LiAlGeSi6As2 (#11) was studied in Boltzmann equation in the hybrid HSE06, where its HSE06 BTE fraction of phonon thermal conductivity arising from intermode tunneling at room temperature equals 1.83 %, its lattice thermal conductivity anisotropy κ_max/κ_min at room temperature (HSE06) equals 7.7, its smallest eigenvalue of the HSE06 κl tensor at room temperature equals 2.38 W m⁻¹ K⁻¹, its mode-averaged phonon linewidth normalized by frequency at room temperature with the HSE06 hybrid functional equals 1.6 % and its direction-averaged lattice thermal conductivity κ_lat at room temperature from the HSE06 phonon BTE equals 11.62 W m⁻¹ K⁻¹.
Mg2OS (#59) was studied in Boltzmann equation in the hybrid HSE06, where its HSE06 BTE fraction of phonon thermal conductivity arising from intermode tunneling at room temperature equals 5.07 %, its HSE06 Boltzmann-transport lattice thermal conductivity anisotropy (highest/lowest direction) at room temperature equals 1.89, its smallest eigenvalue of the HSE06 κl tensor at room temperature equals 5.90 W m⁻¹ K⁻¹, its mean ratio of phonon linewidth to phonon frequency at room temperature from the Boltzmann equation with HSE06 force constants equals 1.86 % and its direction-averaged lattice thermal conductivity κ_lat at room temperature from the HSE06 phonon BTE equals 8.18 W m⁻¹ K⁻¹.
Within Boltzmann equation in the hybrid HSE06, cubic Sc2O3 (Ia-3) is found to have a HSE06 BTE fraction of phonon thermal conductivity arising from intermode tunneling at room temperature of 9.00 %, a HSE06 Boltzmann-transport lattice thermal conductivity anisotropy (highest/lowest direction) at room temperature of 1.00, a lattice thermal conductivity along the least conductive direction at room temperature (BTE, HSE06) of 14.25 W m⁻¹ K⁻¹, a mean ratio of phonon linewidth to phonon frequency at room temperature from the Boltzmann equation with HSE06 force constants of 1.20 % and a κl,avg (HSE06, T = 300 K) of 14.25 W m⁻¹ K⁻¹. Experiment gives it a thermal conductivity of 18 W/(m K) (single crystal, undoped).
KYHf3CN4 (P63mc) was studied in Boltzmann equation in the hybrid HSE06, where its HSE06 BTE fraction of phonon thermal conductivity arising from intermode tunneling at room temperature equals 1.24 %, its lattice thermal conductivity anisotropy κ_max/κ_min at room temperature (HSE06) equals 6.3, its smallest eigenvalue of the HSE06 κl tensor at room temperature equals 3.38 W m⁻¹ K⁻¹, its mode-averaged phonon linewidth normalized by frequency at room temperature with the HSE06 hybrid functional equals 0.9 % and its direction-averaged lattice thermal conductivity κ_lat at room temperature from the HSE06 phonon BTE equals 15.37 W m⁻¹ K⁻¹.
Within Boltzmann equation in the hybrid HSE06, LaSF (#129) is found to have a HSE06 BTE fraction of phonon thermal conductivity arising from intermode tunneling at room temperature of 4.24 %, a HSE06 Boltzmann-transport lattice thermal conductivity anisotropy (highest/lowest direction) at room temperature of 1.06, a lattice thermal conductivity along the least conductive direction at room temperature (BTE, HSE06) of 3.94 W m⁻¹ K⁻¹, a mode-averaged phonon linewidth normalized by frequency at room temperature with the HSE06 hybrid functional of 2.4 % and a direction-averaged lattice thermal conductivity κ_lat at room temperature from the HSE06 phonon BTE of 4.11 W m⁻¹ K⁻¹.
Within Boltzmann equation in the hybrid HSE06, CsCuO (#73) is found to have a HSE06 BTE fraction of phonon thermal conductivity arising from intermode tunneling at room temperature of 41.72 %, a HSE06 Boltzmann-transport lattice thermal conductivity anisotropy (highest/lowest direction) at room temperature of 1.56, a lattice thermal conductivity along the least conductive direction at room temperature (BTE, HSE06) of 0.33 W m⁻¹ K⁻¹, a mean ratio of phonon linewidth to phonon frequency at room temperature from the Boltzmann equation with HSE06 force constants of 7.18 % and a κl,avg (HSE06, T = 300 K) of 0.43 W m⁻¹ K⁻¹.
Within Boltzmann equation in the hybrid HSE06, ScTa3O6 (P63/mcm) is found to have a HSE06 BTE fraction of phonon thermal conductivity arising from intermode tunneling at room temperature of 0.77 %, a HSE06 Boltzmann-transport lattice thermal conductivity anisotropy (highest/lowest direction) at room temperature of 5.14, a lattice thermal conductivity along the least conductive direction at room temperature (BTE, HSE06) of 9.92 W m⁻¹ K⁻¹, a mean ratio of phonon linewidth to phonon frequency at room temperature from the Boltzmann equation with HSE06 force constants of 0.64 % and a κl,avg (HSE06, T = 300 K) of 37.3 W m⁻¹ K⁻¹.
Within Boltzmann equation in the hybrid HSE06, CaSiTeO6 (#14) is found to have a HSE06 BTE fraction of phonon thermal conductivity arising from intermode tunneling at room temperature of 19.70 %, a HSE06 Boltzmann-transport lattice thermal conductivity anisotropy (highest/lowest direction) at room temperature of 1.31, a lattice thermal conductivity along the least conductive direction at room temperature (BTE, HSE06) of 2.36 W m⁻¹ K⁻¹, a mean ratio of phonon linewidth to phonon frequency at room temperature from the Boltzmann equation with HSE06 force constants of 2.44 % and a κl,avg (HSE06, T = 300 K) of 2.7 W m⁻¹ K⁻¹.
Within Boltzmann equation in the hybrid HSE06, orthorhombic CaSnO3 is found to have a HSE06 BTE fraction of phonon thermal conductivity arising from intermode tunneling at room temperature of 8.14 %, a HSE06 Boltzmann-transport lattice thermal conductivity anisotropy (highest/lowest direction) at room temperature of 1.11, a lattice thermal conductivity along the least conductive direction at room temperature (BTE, HSE06) of 6.27 W m⁻¹ K⁻¹, a mean ratio of phonon linewidth to phonon frequency at room temperature from the Boltzmann equation with HSE06 force constants of 2.06 % and a κl,avg (HSE06, T = 300 K) of 6.67 W m⁻¹ K⁻¹. When it is measured, the thermal conductivity is 0.0327 W/(cm K) (ceramic, 318.7 K, sample density 5.08 g/cm3, water absorption 0.57%, longitudinal heat flow).
Within Boltzmann equation in the hybrid HSE06, CsCuPTe2Se (#14) is found to have a HSE06 BTE fraction of phonon thermal conductivity arising from intermode tunneling at room temperature of 45.00 %, a HSE06 Boltzmann-transport lattice thermal conductivity anisotropy (highest/lowest direction) at room temperature of 2.89, a lattice thermal conductivity along the least conductive direction at room temperature (BTE, HSE06) of 0.12 W m⁻¹ K⁻¹, a mean ratio of phonon linewidth to phonon frequency at room temperature from the Boltzmann equation with HSE06 force constants of 7.70 % and a κl,avg (HSE06, T = 300 K) of 0.19 W m⁻¹ K⁻¹.
Ga2GeO5 (#10) was studied in Boltzmann equation in the hybrid HSE06, where its HSE06 BTE fraction of phonon thermal conductivity arising from intermode tunneling at room temperature equals 4.66 %, its lattice thermal conductivity anisotropy κ_max/κ_min at room temperature (HSE06) equals 3.1, its smallest eigenvalue of the HSE06 κl tensor at room temperature equals 7.16 W m⁻¹ K⁻¹, its mode-averaged phonon linewidth normalized by frequency at room temperature with the HSE06 hybrid functional equals 1.3 % and its direction-averaged lattice thermal conductivity κ_lat at room temperature from the HSE06 phonon BTE equals 12.85 W m⁻¹ K⁻¹.
LiAlSi7As2 (P-3m1) was studied in Boltzmann equation in the hybrid HSE06, where its HSE06 BTE fraction of phonon thermal conductivity arising from intermode tunneling at room temperature equals 1.83 % and its mode-averaged phonon linewidth normalized by frequency at room temperature with the HSE06 hybrid functional equals 0.7 %.
GaSi3C3N (Pm) was studied in Boltzmann equation in the hybrid HSE06, where its HSE06 BTE fraction of phonon thermal conductivity arising from intermode tunneling at room temperature equals 0.04 %, its HSE06 Boltzmann-transport lattice thermal conductivity anisotropy (highest/lowest direction) at room temperature equals 1.34, its lattice thermal conductivity along the least conductive direction at room temperature (BTE, HSE06) equals 149.43 W m⁻¹ K⁻¹, its mean ratio of phonon linewidth to phonon frequency at room temperature from the Boltzmann equation with HSE06 force constants equals 0.22 % and its κl,avg (HSE06, T = 300 K) equals 169.28 W m⁻¹ K⁻¹.
Within Boltzmann equation in the hybrid HSE06, huanzalaite (MgWO4) is found to have a HSE06 BTE fraction of phonon thermal conductivity arising from intermode tunneling at room temperature of 5.49 %, a HSE06 Boltzmann-transport lattice thermal conductivity anisotropy (highest/lowest direction) at room temperature of 2.02, a lattice thermal conductivity along the least conductive direction at room temperature (BTE, HSE06) of 4.45 W m⁻¹ K⁻¹, a mean ratio of phonon linewidth to phonon frequency at room temperature from the Boltzmann equation with HSE06 force constants of 1.75 % and a κl,avg (HSE06, T = 300 K) of 6.5 W m⁻¹ K⁻¹.
LiYF4 (I41/a) was studied in Boltzmann equation in the hybrid HSE06, where its HSE06 BTE fraction of phonon thermal conductivity arising from intermode tunneling at room temperature equals 9.70 %, its HSE06 Boltzmann-transport lattice thermal conductivity anisotropy (highest/lowest direction) at room temperature equals 1.29, its lattice thermal conductivity along the least conductive direction at room temperature (BTE, HSE06) equals 4.81 W m⁻¹ K⁻¹, its mean ratio of phonon linewidth to phonon frequency at room temperature from the Boltzmann equation with HSE06 force constants equals 2.22 % and its κl,avg (HSE06, T = 300 K) equals 5.3 W m⁻¹ K⁻¹. As measured, it has a thermal conductivity of 6.3 W/(m K) (single crystal, 300 K).
CsTaO3 (#14) was studied in Boltzmann equation in the hybrid HSE06, where its HSE06 BTE fraction of phonon thermal conductivity arising from intermode tunneling at room temperature equals 26.10 %, its HSE06 Boltzmann-transport lattice thermal conductivity anisotropy (highest/lowest direction) at room temperature equals 3.05, its lattice thermal conductivity along the least conductive direction at room temperature (BTE, HSE06) equals 0.44 W m⁻¹ K⁻¹, its mean ratio of phonon linewidth to phonon frequency at room temperature from the Boltzmann equation with HSE06 force constants equals 2.92 % and its κl,avg (HSE06, T = 300 K) equals 0.77 W m⁻¹ K⁻¹.
Within Boltzmann equation in the hybrid HSE06, ZnTeO4 (P2/c) is found to have a HSE06 BTE fraction of phonon thermal conductivity arising from intermode tunneling at room temperature of 6.48 %, a HSE06 Boltzmann-transport lattice thermal conductivity anisotropy (highest/lowest direction) at room temperature of 1.63, a lattice thermal conductivity along the least conductive direction at room temperature (BTE, HSE06) of 3.67 W m⁻¹ K⁻¹, a mean ratio of phonon linewidth to phonon frequency at room temperature from the Boltzmann equation with HSE06 force constants of 1.95 % and a κl,avg (HSE06, T = 300 K) of 4.5 W m⁻¹ K⁻¹.
Within Boltzmann equation in the hybrid HSE06, ordered In0.25Ga0.75N (#8) is found to have a HSE06 BTE fraction of phonon thermal conductivity arising from intermode tunneling at room temperature of 0.00 %, a HSE06 Boltzmann-transport lattice thermal conductivity anisotropy (highest/lowest direction) at room temperature of 1.38, a lattice thermal conductivity along the least conductive direction at room temperature (BTE, HSE06) of 72.11 W m⁻¹ K⁻¹, a mean ratio of phonon linewidth to phonon frequency at room temperature from the Boltzmann equation with HSE06 force constants of 0.30 %, a direction-averaged lattice thermal conductivity κ_lat at room temperature from the HSE06 phonon BTE of 84.12 W m⁻¹ K⁻¹ and an isotropically averaged κph for 20 nm grains at room temperature at the HSE06 level of 10.9 W m⁻¹ K⁻¹. As measured, In0.25Ga0.75N (alloy, P63mc) has a thermal conductivity of 2.8 W/(m K) (film, 608 nm, 295 K, time-domain thermoreflectance).
Within Boltzmann equation in the hybrid HSE06, FeSn2SbO8 (#71) is found to have a HSE06 BTE fraction of phonon thermal conductivity arising from intermode tunneling at room temperature of 1.22 % and a mean ratio of phonon linewidth to phonon frequency at room temperature from the Boltzmann equation with HSE06 force constants of 0.97 %.
Within Boltzmann equation in the hybrid HSE06, LaCu2O4 (#15) is found to have a HSE06 BTE fraction of phonon thermal conductivity arising from intermode tunneling at room temperature of 2.52 % and a mode-averaged phonon linewidth normalized by frequency at room temperature with the HSE06 hybrid functional of 1.3 %.
Within Boltzmann equation in the hybrid HSE06, Lu2GeO5 (#15) is found to have a HSE06 BTE fraction of phonon thermal conductivity arising from intermode tunneling at room temperature of 12.84 %, a lattice thermal conductivity anisotropy κ_max/κ_min at room temperature (HSE06) of 1.4, a smallest eigenvalue of the HSE06 κl tensor at room temperature of 2.67 W m⁻¹ K⁻¹, a mode-averaged phonon linewidth normalized by frequency at room temperature with the HSE06 hybrid functional of 2.2 % and a direction-averaged lattice thermal conductivity κ_lat at room temperature from the HSE06 phonon BTE of 3.15 W m⁻¹ K⁻¹.
Within Boltzmann equation in the hybrid HSE06, rhombohedral LaAlO3 (R-3c) is found to have a HSE06 BTE fraction of phonon thermal conductivity arising from intermode tunneling at room temperature of 8.18 %, a HSE06 Boltzmann-transport lattice thermal conductivity anisotropy (highest/lowest direction) at room temperature of 1.33, a lattice thermal conductivity along the least conductive direction at room temperature (BTE, HSE06) of 8.06 W m⁻¹ K⁻¹, a mean ratio of phonon linewidth to phonon frequency at room temperature from the Boltzmann equation with HSE06 force constants of 2.17 %, a direction-averaged lattice thermal conductivity κ_lat at room temperature from the HSE06 phonon BTE of 8.95 W m⁻¹ K⁻¹ and an isotropically averaged κph for 20 nm grains at room temperature at the HSE06 level of 6.1 W m⁻¹ K⁻¹. In the lab, LaAlO3 (R-3c) shows a thermal conductivity of 9 W/(m K) (295 K).
NaTa3Ir3CuSnGeSb2 (R3m) was studied in Boltzmann equation in the hybrid HSE06, where its HSE06 BTE fraction of phonon thermal conductivity arising from intermode tunneling at room temperature equals 10.44 % and its mode-averaged phonon linewidth normalized by frequency at room temperature with the HSE06 hybrid functional equals 2.6 %.
SrAlGeO3(BO3) (R-3) was studied in Boltzmann equation in the hybrid HSE06, where its HSE06 BTE fraction of phonon thermal conductivity arising from intermode tunneling at room temperature equals 4.27 %, its lattice thermal conductivity anisotropy κ_max/κ_min at room temperature (HSE06) equals 3.2, its smallest eigenvalue of the HSE06 κl tensor at room temperature equals 3.60 W m⁻¹ K⁻¹, its mode-averaged phonon linewidth normalized by frequency at room temperature with the HSE06 hybrid functional equals 1.3 % and its direction-averaged lattice thermal conductivity κ_lat at room temperature from the HSE06 phonon BTE equals 8.85 W m⁻¹ K⁻¹.